MoPtNi(100) surface (Imm2), 4.0 Å slab / DFT (LDA) / work function 4.90 eV
ZrTaC2(11-20) surface (R-3m), 9.6 Å slab / DFT-PBEsol / work function 3.67 eV
Heusler MnRh2Ge(110) surface, 6.4 Å slab / DFT-PBEsol / work function 4.70 eV
NbAsP(100) surface (C2/m), 16.1 Å slab / DFT-PBE / work function 4.66 eV
D019 Fe3Ge(0001) surface (P6_3/mmc), 6.2 Å slab / DFT-PBE / work function 4.41 eV
rocksalt TiN(110) surface, 5.9 Å slab / DFT-PBE / work function 3.29 eV [lab value: TiN (Fm-3m): work function = 4.7 eV]
ScCrC2 (P63/mmc), (11-20) surface, 4.9 Å film / DFT-PBE (remark: doubtful) / work function 3.54 eV
HfTiN2(110) surface (P4/mmm), 8.7 Å slab / DFT-PBE / work function 2.27 eV
MnP-type WP(001) surface, 12.5 Å slab / vdW-DF-cx / work function 4.97 eV
NbN, (11-20) film, about 9 Å thick, with Ta for the outermost Nb / DFT-PBEsol / work function 4.54 eV
GeO2, (100)-oriented film, thickness ≈ 11 Å, S substituted for the outermost O / DFT-PBE (remark: doubtful) / work function 5.18 eV
ScTaAl2(100) surface (Pmn2_1), 3.8 Å slab / BLYP / work function 3.48 eV
RhPtAl2 (P4/mmm), (110) surface, 6.6 Å film / DFT-PBEsol / work function 4.92 eV
TiSnSe4 (C2/m), sheet, 1 layer / DFT (LDA) / work function 5.91 eV
BiMoN3, N-site C (C_N) (1-fold site) in a sheet, dopant: C, 6.67% / DFT-PBE (remark: doubtful) / work function 7.85 eV
LaOs2Si2(100) surface (I4/mmm), 4.2 Å slab / DFT-PBEsol / work function 4.17 eV
Fe2CoAu(110) surface (Pmmm), 8.7 Å slab / DFT-PBE / work function 4.82 eV
antifluorite Mg2Sn (Fm-3m), (110) surface, 11.9 Å film / WC / work function 3.86 eV
hcp Ag(10-10) surface (P6_3/mmc), 12.4 Å slab / revPBE / work function 4.08 eV [lab value: Ag (fcc polycrystalline, Fm-3m): work function = 4.4 eV (UPS)]
CoCuAl2 (P4/mmm), (110) surface, 8.0 Å film / rev-vdW-DF2 / work function 4.88 eV
hcp La(0001) surface (P6_3/mmc), 9.1 Å slab / r2SCAN+D3(BJ) / work function 3.13 eV [lab value: La (α, hexagonal, P63/mmc): work function = 3.5 eV]
MnP-type PtSi(001) surface, 11.8 Å slab / DFT-PBEsol / work function 4.78 eV [lab value: PtSi (Pnma): work function = 4.97 eV]
WSi3C4(11-20) surface (P3m1), 7.8 Å slab / WC / work function 4.85 eV
VBr3, two-dimensional structure / DFT-r2SCAN (remark: doubtful) / work function 6.08 eV